Computed values

compound & space group & system & theory & result & experiment \\
\hline
Co$_5$Ti$_3$B$_2$ & P4/mbm & - & PBE & rigidity modulus 119 GPa; Young's modulus of elasticity 303 GPa & - \\
NiAs-type BiRh & - & - & r2SCAN & rigidity modulus 46 GPa; Young's modulus of elasticity 124 GPa & - \\
Zn$_2$TiZr & Fm$\bar{3}$m & - & r2SCAN & rigidity modulus 54 GPa; Young's modulus of elasticity 140 GPa & - \\
Gd$_2$S$_3$ & Pnma & - & r2SCAN+rVV10 & rigidity modulus 43 GPa; Young's modulus of elasticity 110 GPa & - \\
TaReO6 & C2/m & - & r2SCAN+rVV10 & rigidity modulus 36 GPa; Young's modulus of elasticity 84 GPa & - \\
ZnCu$_2$NiSb$_2$ & R3m & - & r2SCAN & rigidity modulus 29 GPa; Young's modulus of elasticity 79 GPa & - \\
M'-type TaYO$_4$ & - & - & r2SCAN & rigidity modulus 76 GPa; Young's modulus of elasticity 197 GPa & TaYO4 (P2/c): Young's modulus 182 GPa (film, nanoindentation) \\
YGeNbO$_6$ & P312 & - & r2SCAN & rigidity modulus 75 GPa; Young's modulus of elasticity 196 GPa & - \\
BC$_6$ & R$\bar{3}$m & - & r2SCAN & rigidity modulus 393 GPa; Young's modulus of elasticity 887 GPa & - \\
AlScC & P4/nmm & - & r2SCAN & rigidity modulus 90 GPa; Young's modulus of elasticity 218 GPa & - \\
VMgO$_2$ & R$\bar{3}$m & - & r2SCAN & rigidity modulus 121 GPa; Young's modulus of elasticity 296 GPa & - \\
Ga$_3$Ni$_5$ & Pbam & ISPIN = 1 & r2SCAN & rigidity modulus 66 GPa; Young's modulus of elasticity 178 GPa & - \\
Hg2O & P2/c & - & r2SCAN+rVV10 & rigidity modulus 13 GPa; Young's modulus of elasticity 35 GPa & - \\
IrNaTe$_4$ & P2$_1$/c & - & r2SCAN & rigidity modulus 31 GPa; Young's modulus of elasticity 77 GPa & - \\
K2Ba4W2O11 & P1 & - & r2SCAN & rigidity modulus 24.5 GPa; Young's modulus of elasticity 64.8 GPa & - \\
scheelite-type ReNaO$_4$ & - & - & r2SCAN & rigidity modulus 16.2 GPa; Young's modulus of elasticity 42 GPa & - \\
InPdNiMg & F$\bar{4}$3m & - & r2SCAN & rigidity modulus 35 GPa; Young's modulus of elasticity 95 GPa & - \\
Y2Cu6Be9Al2 & R-3m & - & PBE & rigidity modulus 78 GPa; Young's modulus of elasticity 189 GPa & - \\
γ'-MoC & - & - & r2SCAN & rigidity modulus 139 GPa; Young's modulus of elasticity 367 GPa & - \\
Ru$_5$BaP$_3$ & Cmcm & - & PBE & rigidity modulus 65 GPa; Young's modulus of elasticity 173 GPa & - \\
InZr & P4/mmm & - & r2SCAN & rigidity modulus 55 GPa; Young's modulus of elasticity 140 GPa & - \\
Cd$_2$MgS$_3$ & P$\bar{3}$m1 & - & r2SCAN+rVV10 & rigidity modulus 44 GPa & - \\
Co$_2$TaLiH$_6$ & Pmmm & ISPIN = 1 & r2SCAN & rigidity modulus 58 GPa; Young's modulus of elasticity 153 GPa & - \\
ZrSc$_3$Si$_8$ & Pmm2 & - & r2SCAN & rigidity modulus 79.4 GPa; Young's modulus of elasticity 188 GPa & - \\